Computed values

crystal; space group; case; observed; method; remark; result
ordered W0.75Mo0.25Se2; Imm2, #44; -1.5% biaxial strain in the (010) plane; -; TPSS; doubtful; me* 0.42 m_e
ordered W0.25Mo0.75N; P-3m1, #164; -; -; DFT (PBEsol); doubtful: it includes the strain energy of another functional's geometry; total energy with respect to the P-6m2-ordered phase -36.29 meV atom⁻¹
LaCuOSe; P4/nmm; +2% biaxial strain in the (110) plane, other dimensions held; unstrained LaCuOSe (tetragonal, P4/nmm): band gap = 2.82 eV (direct); SCAN; -; calculated direct band gap 1.727 eV
Zr6FeTeS; P-6; -; -; DFT (PBEsol); -; formation energy per atom -0.72 eV per atom
trigonal Te; P3121, #152; -; -; PBE+D3(BJ); doubtful; "mean nearest-neighbour distance 2.909 Å; d_min(Te–first shell) 2.909 Å; longest Te bond length in the first coordination shell 2.909 Å"
BaNiF4; Cmc21; -; -; optB88-vdW; -; magnetic moment 0.33 Bohr magnetons per atom
CrCl3; -; two-dimensional structure, on the lattice of CrBr3; -; DFT (LDA); -; ionization energy 6.65 eV
Pd5TlAs; P4/mmm; +1% uniaxial strain along [100]; -; DFT (r2SCAN); -; "electronic DOS in a window of about ±0.2 eV centered on the Fermi energy 0.157 states/eV per atom; strain energy per atom 0.485 meV atom⁻¹; applied uniaxial stress (σ > 0 for tension) 0.963 GPa"
AsGa2AlN4; P-4m2, #115; at 6 GPa; -; DFT (LDA); -; volume per atom 11.4 A^3/atom
VZrSe4; Pc, #7; -; -; hybrid DFT (HSE06); -; maximum site-projected spin moment 1.614 μB
ReMoS4; P-6m2, #187; at 2 GPa; -; rev-vdW-DF2; -; change in cell volume -4.024 %
SnCuGd; P63mc, #186; -1% uniaxial strain along [1-100]; unstrained SnCuGd (P63mc): ordered moment = 6 μB (polycrystal, for Gd, 4 K, neutron powder diffraction); DFT (PBEsol); -; maximum site-projected spin moment 7.165 μB
ordered Sn0.5Si0.5O2; F-43m, #216; -; -; DFT (PBE); -; formation energy per atom -1.98 eV per atom
MnCs2S2; Ibam, #72; -; volume = 33.54 Å³/atom (diffraction); DFT (PBE); -; volume per atom 34.0 A^3/atom
Ge7SSe3Te3; Cm, #8; -; -; PET-OMat-S (machine-learned potential); without LO-TO splitting; highest optical phonon frequency at Γ 240 cm-1
ordered Sn0.75Ge0.25O2; P2, #3; -; -; LAK; doubtful; hole eff. mass (directional harmonic avg.) 2.484 m_e
Mn3Li3SbO8; C2/m, #12; -; -; DFT (PBEsol); -; volume per atom 10.4 A^3/atom
TiSO5; Pnma, #62; -; volume = 12.95 Å³/atom (298 K, diffraction); DFT (PBE); -; volume per atom 14.2 A^3/atom
GeSi7; Pmm2; +4.5% shear strain between [100] and [010]; -; DFT (r2SCAN); -; "hole eff. mass (directional harmonic avg.) 0.195 m_e; strain energy per atom 6.731 meV atom⁻¹; shear stress 2.345 GPa"
cubic SrTiO3; Pm-3m; -3.6% biaxial strain in the (110) plane, other dimensions held; unstrained SrTiO3 (perovskite, Pm-3m): smallest direct gap = 3.75 eV (ellipsometry); HSEsol; -; calculated direct band gap 3.457 eV
NiWO4; P2/c; -; band gap = 2.97 eV (wolframite); hybrid DFT (HSE06); -; calculated band gap 3.36 eV
Al3B5N8; Imm2, #44; -; -; PBE+D3(BJ); -; longest Al bond length in the first coordination shell 1.763 Å
Sc2PCl3; P4/mmm; -; -; PET-MAD-S 1.6 (machine-learned potential); -; formation energy per atom -1.91 eV per atom
Zn2Nb; Fd-3m, #227; -; -; DFT (PBEsol); without LO-TO splitting; highest optical phonon frequency at Γ 337 cm-1